DFT results

Q: What does PBE give for rhombohedral ordered Ge0.2Si0.8 [R-3m]?
A: The computed max. energy gap near EF is 0.537 eV and the computed highest occupied to lowest unoccupied eigenvalue gap is 0.537 eV.
Experiment gives Ge0.2Si0.8 (alloy, amorphous) an optical gap of 1.62 eV (film, hydrogenated (a-Si1-xGex:H), glow discharge).

Q: What does PBE0 give for W2SeTe3 [P3m1]?
A: The computed max. energy gap near EF is 1.955 eV and the computed highest occupied to lowest unoccupied eigenvalue gap is 1.955 eV.

Q: What does PBEsol give for trigonal ordered In0.75Ga0.25P [P3m1]?
A: The computed max. energy gap near EF is 0.361 eV and the computed highest occupied to lowest unoccupied eigenvalue gap is 0.361 eV.
Experimentally, In0.75Ga0.25P (P63mc) has a band gap of 1.6 eV (nanostructure, 10 K, photoluminescence assigned to band-to-band emission).

Q: What does PW91 give for monoclinic ordered In0.4Al0.6As [Cm]?
A: The computed max. energy gap near EF is 0.905 eV and the computed highest occupied to lowest unoccupied eigenvalue gap is 0.905 eV.

Task: estimate the HSE06@PBE result for trigonal Ge3SSeTe [P3m1].
Answer: computed max. energy gap near EF 0.486 eV and computed highest occupied to lowest unoccupied eigenvalue gap 0.486 eV

Task: estimate the PBE0+D3(BJ) result for trigonal Al3PAs2 [P3m1].
Answer: computed max. energy gap near EF 2.854 eV and computed highest occupied to lowest unoccupied eigenvalue gap 2.854 eV

Task: estimate the r2SCAN result for Cl substituting for O (6-fold site) in BaZrO3 [P63/mmc] (1 in 18).
Answer: computed max. energy gap near EF 3.733 eV and computed highest occupied to lowest unoccupied eigenvalue gap 0.000 eV
In experiments on undoped BaZrO3 (perovskite, Pm-3m), the band gap is 5.0 eV (powder, optical spectroscopy).

Q: What does PBE give for trigonal GeSi2C3 [P3m1]?
A: The computed max. energy gap near EF is 1.010 eV and the computed highest occupied to lowest unoccupied eigenvalue gap is 1.010 eV.

Q: What does HSE06@PBE give for nitrogen substituting for oxygen (N_O) in calcite-type GaBO3 [R-3c] (16.7% N) (remark: doubtful)?
A: The computed max. energy gap near EF is 2.680 eV.

Q: What does PBE+D3(BJ) give for a neutral Se-on-S antisite (site 2 of 4) in WMo3S4Se4 [Pm] (24-atom cell)?
A: The computed max. energy gap near EF is 0.711 eV and the computed highest occupied to lowest unoccupied eigenvalue gap is 0.711 eV.

Q: What does PBEsol give for gallium substituting for titanium (Ga_Ti) in orthorhombic Sr3HfTi2O9 [Cmmm] (1 in 4) (remark: doubtful: the moment doesn't fit the electron count, so bands are partly filled on this k-mesh)?
A: The computed max. energy gap near EF is 2.577 eV and the computed highest occupied to lowest unoccupied eigenvalue gap is 0.000 eV.

Task: estimate the LDA result for a neutral Zn vacancy (site 2 of 6) in Zn2SSe [P3m1] (36-atom cell).
Answer: computed max. energy gap near EF 1.397 eV and computed highest occupied to lowest unoccupied eigenvalue gap 0.000 eV

Q: What does MS2 give for MnIn2O4 [Fd-3m]?
A: The computed max. energy gap near EF is 0.392 eV and the computed highest occupied to lowest unoccupied eigenvalue gap is 0.392 eV.

Task: estimate the revPBE result for arsenic substituting for sulfur (As_S) in molybdenite (MoS2) [P63/mmc] (1 in 16).
Answer: computed max. energy gap near EF 0.524 eV and computed highest occupied to lowest unoccupied eigenvalue gap 0.000 eV

Q: What does B3LYP give for manganese substituting for chromium (Mn_Cr) in spinel MgCr2O4 (25% Mn) (remark: not the ground state)?
A: The computed max. energy gap near EF is 2.408 eV, the computed highest occupied to lowest unoccupied eigenvalue gap is 2.408 eV, the total magnetization of the cell is 13 μB and the maximum local spin moment is 3.718 μB.
When MgCr2O4 (Fd-3m) is measured, the band gap is 2.98 eV (nanostructure).

Task: estimate the B3LYP result for β-Ge3N4 [P63/m].
Answer: computed max. energy gap near EF 3.752 eV and computed highest occupied to lowest unoccupied eigenvalue gap 3.752 eV